Calculated properties

Crystal  Space group  System  Theory  Remark  Result  experiment
tetragonal Ba3 O4 Pt1  I4/mmm, tetragonal  neutral V$_{\mathrm{Pt}}$, 32-atom cell, from the pure elements  DFT (LDA)  doubtful: it includes the strain energy of another functional's geometry  formation energy 2.1 eV  -
triclinic Ca10 N4 S1 Se3  P1, triclinic  -  SevenNet-0 (machine-learned potential)  -  polycrystalline shear modulus in the Voigt-Reuss-Hill approximation 27.32 GPa; Young's modulus E in the Hill approximation 70.51 GPa; frequency of the highest optical mode at Γ in the computed cell 438.7 cm^-1; excess enthalpy over a mechanical mixture of C2/m Ca$_5$N$_2$Se$_2$ and C2/m Ca$_5$N$_2$S$_2$ 1.065 meV per atom; Poisson's ratio (Hill) 0.290; aggregate compressional wave velocity V$_P$ 5.518 km s⁻¹  -
hexagonal Ge1 La2 Ni2 Si1  P$\bar{6}$m2, hexagonal  Pt$_{\mathrm{Ni}}$ (next to 3 Ge), 1 in 8  DFT-HSE06  -  substitution energy -1.3 eV  -
hexagonal Al1 Mn1 Pt1  P6$_3$/mmc, hexagonal  (11$\bar{2}$0)-oriented surface, 8.6 Å film  MACE-MPA-0 (machine-learned potential)  -  specific surface energy 1.5 J/m2  -
orthorhombic barium thiosilicate  Ama2, orthorhombic  Sb$_{\mathrm{Si}}$, 1 in 4  r2SCAN+D3(BJ)  -  net magnetic moment of the simulation cell (spin only) 1 Bohr magnetons; largest local magnetic moment (spin contribution) 0.242 Bohr magnetons  -
trigonal Ba3 Nb4 O15 Pb2  P3m1, trigonal  -  DFT-r2SCAN  -  volume 14 A^3/atom  -
Al2 Ni1 Ti1  -  (001) surface slab, about 12 Å thick (on the ordered crystal's own axes), with Ag for the outermost Al  rMS-RPBEl  -  WF 4.0 eV  -
tetragonal Au2 Pt1  I4/mmm, tetragonal  neutral Pt$_{\mathrm{i}}$, 27-atom cell  DFT-HSE06  doubtful  average DOS within approximately ±0.4 eV of the Fermi level 0.382 states/eV per atom  -
monoclinic Bi2 F8 Fe1  C2/m, monoclinic  (100)-oriented surface, 9.3 Å film  DFT-r2SCAN  -  specific surface energy 0.9 J/m2  -
triclinic As1 F6 H1 K2  P1, triclinic  neutral V$_{\mathrm{F}}$ (site 4 of 6), 30-atom cell  DSH  -  theoretical gap between the highest occupied and lowest unoccupied levels 5.607 eV; net magnetic moment of the simulation cell (spin only) 1 Bohr magnetons; largest local magnetic moment (spin contribution) 0.173 Bohr magnetons  -
tetragonal Ca2 Cu3 Ge4 Zn1  P$\bar{4}$m2, tetragonal  neutral Ge$_{\mathrm{Cu}}$ (5-fold site), 30-atom cell, from the pure elements  DFT-PBEsol  -  formation energy 0.5 eV  -
Ge1 K2 Mg1 Se4  -  (100) surface slab, about 12 Å thick (on the ordered crystal's own axes), with S for the outermost Se  DFT-r2SCAN  -  E$_{vac}$ − E$_{CBM}$ 3.3 eV  -
tetragonal Ge2 Pt1 Zr2  P4/mbm, tetragonal  (100)-oriented surface, 9.8 Å film  r2SCAN+SOC  -  average DOS within approximately ±0.2 eV of the Fermi level 0.564 states/eV per atom  -
rhombohedral As2 Ca1 Ge2  R$\bar{3}$m, rhombohedral  nanosheet, 1 layer  MS-PBEl  -  valence band maximum below the vacuum level 4.6 eV  -
monoclinic Al1 La1 Zn1  C2/m, monoclinic  neutral C$_{\mathrm{i}}$, 24-atom cell  DFT-HSE06  -  average DOS within approximately ±0.4 eV of the Fermi level 0.379 states/eV per atom  -
trigonal Ge3 Si1  P3m1, trigonal  N$_{\mathrm{Si}}$ (site 1 of 4), 1 in 12  PET-OMat-S (machine-learned potential)  -  substitution energy 1.9 eV  -
monoclinic Cs6 Fe2 O5  Cm, monoclinic  Cr$_{\mathrm{Fe}}$ (site 1 of 2), 1 in 4  DFT-HSE06  -  net magnetic moment of the simulation cell (spin only) 2 Bohr magnetons; largest local magnetic moment (spin contribution) 3.356 Bohr magnetons  -
orthorhombic As4 In7 N2 P1  Imm2, orthorhombic  Sn$_{\mathrm{In}}$ (site 1 of 7), 14.3% Sn  rMS-RPBEl  -  theoretical gap between the highest occupied and lowest unoccupied levels 0.000 eV  -
tetragonal Al1 Zr4  I4/m, tetragonal  (001)-oriented surface, 6.4 Å film  TM  -  average DOS within approximately ±0.2 eV of the Fermi level 1.187 states/eV per atom  -
monoclinic Ge3 Sn2  Cm, monoclinic  Mn$_{\mathrm{Sn}}$ (next to 3 Ge and 1 Sn), 1 in 12  DFT-r2SCAN  -  unit cell dimension a 7.361 Å; b lattice parameter 21.36 Å; unit cell dimension c 4.197 Å; average of the 4 shortest interatomic distances from the doping site 2.534 Å; lattice volume change on a per-atom basis -1.476 %  -
antiferroelectric potassium cyanide  -  (001)-oriented surface, 15.8 Å film  N12-SX  -  E$_{vac}$ − E$_{CBM}$ 1.0 eV  -
trigonal Ba3 Mn1 O9 Sn2  P$\bar{3}$m1, trigonal  neutral Mn$_{\mathrm{Sn}}$, 30-atom cell, from the pure elements  SOGGA  doubtful: it includes the strain energy of another functional's geometry  formation energy 0.9 eV  -
MgTl2ZnF6  P4/mmm  -  WC  doubtful: it includes the strain energy of another functional's geometry  ΔH$_f$ -2.4 eV atom⁻¹  -
Cd3Zn2S2Se3  R3m  -  PBEsol+D3(BJ)  -  directionally averaged hole effective mass (harmonic mean) 0.264 m_0  -
1T-tantalum disulfide  P$\bar{3}$m1, trigonal  Ga$_{\mathrm{Ta}}$, 1 in 9  SG4  -  average DOS within approximately ±0.4 eV of the Fermi level 0.410 states/eV per atom  -
trigonal In3 S1 Se2  P3m1, trigonal  As$_{\mathrm{Se}}$ (site 1 of 4), 1 in 12  HSE06+D3(BJ)  -  theoretical largest energy gap near the Fermi level 0.733 eV; theoretical gap between the highest occupied and lowest unoccupied levels 0.071 eV; net magnetic moment of the simulation cell (spin only) 1 Bohr magnetons; largest local magnetic moment (spin contribution) 0.285 Bohr magnetons  -
hexagonal platinum disulfide  P6$_3$mc, hexagonal  nanosheet, 2 layers  sX-LDA  -  theoretical energy gap 1.4 eV  PtS2 (P-3m1): optical gap = 1.6 eV (nanostructure, 1 layer)
tetragonal Ba1 Bi4 Cl2 O6  I4/mmm, tetragonal  -  HSE06+D3(BJ)  -  average DOS within approximately ±0.4 eV of the Fermi level 0.046 states/eV per atom  -
rhombohedral Au1 Cu1 Pt2  R$\bar{3}$m, rhombohedral  (11$\bar{2}$0)-oriented surface, 12.4 Å film  HISS  doubtful  average DOS within approximately ±0.2 eV of the Fermi level 0.420 states/eV per atom  -
monoclinic As3 Ta1 W1  C2/m, monoclinic  (100)-oriented surface, 11.0 Å film  PET-MAD-S 1.6 (machine-learned potential)  -  specific surface energy 0.7 J/m2  -
cubic Co1 K2 N6 Na1 O12  Fm$\bar{3}$, cubic  neutral V$_{\mathrm{N}}$, 44-atom cell  PBEsol+U  -  net magnetic moment of the simulation cell (spin only) 1.002 Bohr magnetons; largest local magnetic moment (spin contribution) 0.433 Bohr magnetons  -
hexagonal As2 Hf4 P1 Sb1  P$\bar{6}$m2, hexagonal  Bi$_{\mathrm{Sb}}$, 1 in 4  DFT-PBEsol  -  substitution energy 0.7 eV  -